Simulation summary

With DFT (r2SCAN), we obtain for rhombohedral Sn$_6$AgNi (R$\bar{3}$) a volume per atom of 24 Å^3/atom.
Calculations on tetragonal MoW$_3$O$_{12}$ (I4mm) (uniaxially strained by -2.4% along [100]) with DFT (r2SCAN) yield a volume per atom of 14 Å^3/atom.
With r2SCAN+D3(BJ), we obtain for CTe2 (Cmce) a volume per atom of 34 Å^3/atom.
With DFT (r2SCAN), we obtain for SnBi2Se2Te2 (Imm2) a volume per atom of 33 Å^3/atom.
Calculations on cubic MgCoMn$_2$ (F$\bar{4}$3m) with DFT (r2SCAN) (remark: not the ground state) yield a volume per atom of 14 Å^3/atom.
With SOGGA, we obtain for wurtzite HgS (P63mc) a volume per atom of 25 Å^3/atom. Experimentally, HgS (F-43m) has a volume of 25.05 Å³/atom (diffraction).
Calculations on trigonal Cr$_4$Mo$_2$V$_3$ (P$\bar{3}$m1) (under an applied pressure of 20 GPa) with BEEF-vdW yield a volume per atom of 12 Å^3/atom.
With MACE-MPA-0 (machine-learned potential), we obtain for tetragonal TaHfNa$_2$O$_6$ (P4/mmm) a volume per atom of 13 Å^3/atom.
With DFT (PBEsol), we obtain for In3GaAs2Sb2 (Amm2) a volume per atom of 30 Å^3/atom.
Calculations on rhombohedral CaGe$_2$P$_2$ (R$\bar{3}$m) (+0.8% (0001) biaxial strain) with PET-MAD-S 1.6 (machine-learned potential) yield a volume per atom of 21 Å^3/atom.
Calculations on La3CuPbS7 (P63) with hybrid DFT (HSE06) yield a volume per atom of 24 Å^3/atom.
Calculations on rhombohedral TaCu$_3$S$_3$Te (R3m) (uniaxially strained by -2% along [1$\bar{1}$00]) with DFT (r2SCAN) yield a volume per atom of 22 Å^3/atom.